When LuAg2 (I4/mmm, No. 139) is calculated with MS2, the volume per atom is 19.7 Å³ per atom. When SmBiW2O9 (Pnma, No. 62) is calculated with vdW-DF3-opt2, the formation energy from the elements is -2.48 eV atom⁻¹. When halite (common salt) is calculated with PBE+D3, the static relative permittivity is 5.6. Measurements on it find a static permittivity of 5.62 (static). When CeRhAs (Pnma, No. 62) is calculated with PBEsol, Reuss's bound, as under hydrostatic pressure, the B_0 is 70 GPa. Experimentally, it has a bulk modulus of 70 GPa (250 K, synchrotron powder XRD in a diamond anvil cell to 2.5 GPa). We ran MS2 on Pb2MnO4 (P-42_1c, No. 114) and found that its unit cell dimension a is 12.792 Å and its unit-cell edge length c is 5.119 Å. In experiments on Pb2MnO4 (P-421c), a = 12.773, c = 5.142 Å (diffraction). We ran DD-r²SCANH with spin-orbit coupling on CaFe2O4-type strontium indium oxide (using the r²SCAN-relaxed structure) and found that its theoretical smallest valence-to-conduction band separation at the same k-point is 4.55 eV. Experiment gives it a band gap of 3.6 eV (tunnel structure). When BaTm2ZnO5 (Pnma, No. 62) is calculated with PBE0, the unit cell dimension a is 12.167 Å, the unit-cell parameter b is 5.636 Å and the unit-cell edge length c is 6.984 Å. In experiments on it, a = 12.258, b = 5.684, c = 7.01 Å (diffraction, on the paper's own axes). When C15 LuFe2 is calculated with r²SCAN0, the formation energy from the elements is 0.03 eV atom⁻¹. We ran BLYP on CsGdCdSe3 (Cmcm) and found that its Gd spin moment is 6.88 Bohr magnetons. We ran r²SCAN-L on rutile zinc(II) fluoride (P4_2/mnm, No. 136) and found that its theoretical band gap is 3.85 eV. In the lab, it shows a band gap of 7.0 eV. We ran B3LYP on zinc-blende CdTe (F-43m) (remark: without LO-TO splitting) and found that its highest Γ-point phonon frequency is 126 cm^-1. When it is measured, the highest zone-centre phonon is 141 cm⁻¹ (Raman scattering). We ran r²SCAN+rVV10 on rhombohedral dibismuth triselenide (R-3m, No. 166) and found that its orientation-averaged shear modulus G is 20.4 GPa, its orientation-averaged Young's modulus is 50.8 GPa, its isotropic Poisson ratio ν is 0.247, its elastic constant C11 is 85.3 GPa, its elastic constant C12 is 24.4 GPa and its elastic constant C13 is 19.1 GPa. Experimentally, Bi2Se3 (R-3m) has a Young's modulus of 70 GPa (film, on c-plane sapphire, approximate, Berkovich nanoindentation). We ran GGA-PBE on zinc-blende BeSe (F-43m) and found that its formation energy from the elements is -0.79 eV atom⁻¹. We ran GGA-PBEsol on α-NaFeO2-type KBiSe2 and found that its unit cell dimension a is 4.241 Å and its unit-cell edge length c is 22.936 Å. When it is measured, a = 4.264, c = 23.029 Å (298 K, diffraction). When nichromite (nickel(II) chromite) is calculated with optB88-vdW, the volume per atom is 10.2 Å³ per atom. Experiment gives it a volume of 10.24 Å³/atom (302 K, diffraction). When Sr2Si5N8 (Pmn2_1, No. 31) is calculated with optB88-vdW, the formation energy from the elements is -1.34 eV atom⁻¹. We ran r²SCAN+D3 on KBaB5O9 (P2_1/c, No. 14) and found that its volume per atom is 12.2 Å³ per atom. Experimentally, it has a volume of 12.29 Å³/atom (296 K, diffraction). We ran r²SCAN on B1 potassium hydride and found that its unit cell dimension a is 5.664 Å. Measurements on it find a = 5.71 Å (powder, 300 K). We ran MACE-MPA-0 (a learned potential that was trained on PBE), at its own relaxed structure and not DFT's on rock salt calcium monoselenide and found that its volume per atom is 26.6 Å³ per atom. When C15 YIr2 is calculated with GGA-PBE, the formation energy from the elements is -0.80 eV atom⁻¹. Experimentally, it has a formation enthalpy of -178.2 kJ/mol (powder, direct synthesis calorimetry at 1473 K). We ran r²SCAN on YbAgGe (P-62m, No. 189) and found that its Yb spin moment is 0.36 Bohr magnetons. Experiment gives it an ordered moment of 1.62 μB (for Yb, neutron diffraction). We ran r²SCAN0 on potassium vanadium trioxide (Pbcm, No. 57) (remark: of the electrons alone, at long wavelengths) and found that its index of refraction is 1.70 and its birefringence δ is 0.0674. Measurements on it find a refractive index of 1.842 (at 589 nm, middle principal value) and a size of the birefringence of 0.142. We ran LAK on A15 V3Sn and found that its V spin moment is 1.70 Bohr magnetons. We ran B3LYP on KI (Fm-3m) and found that its theoretical smallest valence-to-conduction band separation at the same k-point is 5.11 eV. Experimentally, it has a band gap of 6.17 eV.